| Formula | Space group | System | Method | Remark | Result | expt. |
|---|---|---|---|---|---|---|
| WMo3S8 | Pmm2, no. 25 | Bi_Mo (site 2 of 3), substitution level 1/6 | PBE | doubtful | net spin magnetization integrated over the cell 0.099 μB; largest single-site spin moment (m_max) 0.018 μB | - |
| CuSn4 | Ccce | - | PBE+D3(BJ) | doubtful: it includes the strain energy of another functional's geometry | enthalpy of formation -0.02 eV/atom | - |
| Na2ZnSe2 | Ibam, no. 72 | N_Se, 25% N-doped | PBE | doubtful | largest single-site spin moment (m_max) 0.264 μB | - |
| (010)-oriented ZrTiSi2 surface | Pmn2_1, no. 31 | slab thickness = 20.3 Å | r2SCAN | - | surface formation energy 2.55 J/m² | - |
| BiSbSe3 | R3m, no. 160 | ultrathin sheet, layer count 2 | PBEsol+D3(BJ) | - | calculated band gap Eg 0.36 eV | - |
| CdHg2Zn2Te5 | Imm2, no. 44 | - | MACE-MPA-0 (machine-learned potential) | - | polycrystalline transverse sound velocity 1.567 km/s; θD from elastic constants 161.4 K | - |
| hexagonal perovskite NaBa3Ru2O9 | - | - | PBE | not the ground state | length of lattice vector a 5.911 angstrom; lattice parameter c 14.69 angstrom | a = 5.873, c = 14.468 Å (293 K, diffraction) |
| Mg3NiF8 | P2/m, no. 10 | neutral V_F (site 3 of 4), 24-atom supercell, elemental reference states | r2SCAN | doubtful: it includes the strain energy of another functional's geometry | formation energy 5.48 eV | - |
| (11-20)-oriented NaSn2As2 surface | R-3m, no. 166 | slab thickness = 8.1 Å | PBEsol | doubtful: it includes the strain energy of another functional's geometry | surface formation energy 0.66 J/m² | - |
| SnGeSi2O8 | C2 | - | PBEsol | - | effective mass of electrons 0.60 m₀ | - |
| HfTiGeSi3 | C2, no. 5 | neutral B_i, 36-site supercell | PBEsol | - | density of states within about 0.4 eV of the Fermi energy 0.295 states/eV per atom | - |
| (0001)-oriented hcp nickel surface | P6_3/mmc, no. 194 | slab thickness = 14.1 Å | MEAM (force field) | - | surface formation energy 1.55 J/m² | Ni (Fm-3m): mean surface energy 1.94 J/m² (at melting point, in vacuum, zero creep) |
| Al4N2SbP | Pm, no. 6 | - | MACE-MPA-0 (machine-learned potential) | - | Hill shear modulus 38.56 GPa; Young's modulus (Voigt–Reuss–Hill average) 103.5 GPa; highest zone-center phonon frequency of the computed cell 585.5 cm⁻¹; Poisson's ratio (Hill) 0.342; speed of sound (longitudinal, polycrystalline) 6.613 km/s; polycrystalline transverse sound velocity 3.244 km/s | - |
| Sn2S3Se | C2/m, no. 12 | ultrathin sheet, layer count 2 | LDA | doubtful | effective mass of electrons 0.36 m₀ | - |
| WSTe | P6_3mc, no. 186 | - | PBE+D3(BJ) | - | calculated band gap Eg 0.50 eV | - |
| (11-20)-oriented In3P2As surface | P3m1, no. 156 | slab thickness = 6.3 Å | PBEsol | - | surface formation energy 0.67 J/m² | - |
| CdZn2O3 | P3m1 | - | PBE | - | length of lattice vector a 3.368 angstrom; lattice parameter c 8.443 angstrom; D_calc 5.830 g/cm3; average nearest-neighbor distance 2.024 angstrom; closest atom–atom distance 1.968 angstrom | - |
| (110)-oriented ZrCd2 surface | I4/mmm, no. 139 | slab thickness = 11.0 Å | PBEsol | - | density of states within about 0.2 eV of the Fermi energy 0.790 states/eV per atom | - |
| (110)-oriented sphalerite zinc(II) selenide surface | - | slab thickness = 7.9 Å | PBE | - | electron affinity 3.53 eV | electron affinity 4.12 eV ((110) face, photoemission ionisation energy minus band gap) |
| WMoSi4 | P4/mmm | (110) surface, 4.5 Å film | PBE | - | calculated band gap Eg 0.00 eV | - |
| In3Sb3SeTe8 | Cm, no. 8 | - | PBE+D3 | - | average volume per atom 31.6 Å³/atom | - |
| (010)-oriented TaVH surface | Cm, no. 8 | slab thickness = 8.1 Å | PBE | - | vacuum work function 3.11 eV | - |
| In2SeS | R3m, no. 160 | ultrathin sheet, layer count 3 | r²SCAN+D4 | doubtful | ionization potential 6.16 eV | - |
| In6P5Sb | P1, no. 1 | neutral V_In (site 2 of 6), 36-atom supercell, elemental reference states | SevenNet-l3i5 (machine-learned potential) | - | formation energy 1.51 eV | - |